Calculated properties

When NaLiAu (space group Fmmm) is calculated with DFT (r2SCAN), the volume is 21 Å³/atom.
We ran r2SCAN+rVV10 on cubic perovskite CsYbF3 and found that its volume is 19 Å³/atom.
When ScTiTaO6 (space group #12) is calculated with DFT-PBEsol, the volume is 11 Å³/atom.
When Mg2RhPd (space group #225) is calculated with DFT (r2SCAN), the volume is 15 Å³/atom.
When KI (space group Fm-3m) is calculated with r2SCAN+rVV10, the volume is 43 Å³/atom. In experiments on it, the volume is 43.78 Å³/atom (diffraction).
We ran DFT (r2SCAN) on NaPtP (space group P-6m2) and found that its volume is 20 Å³/atom.
When MoRe (space group Pm-3m) is calculated with DFT (r2SCAN), the volume is 15 Å³/atom.
We ran r2SCAN+rVV10 on Fr3BP2 (space group #14) and found that its volume is 40 Å³/atom.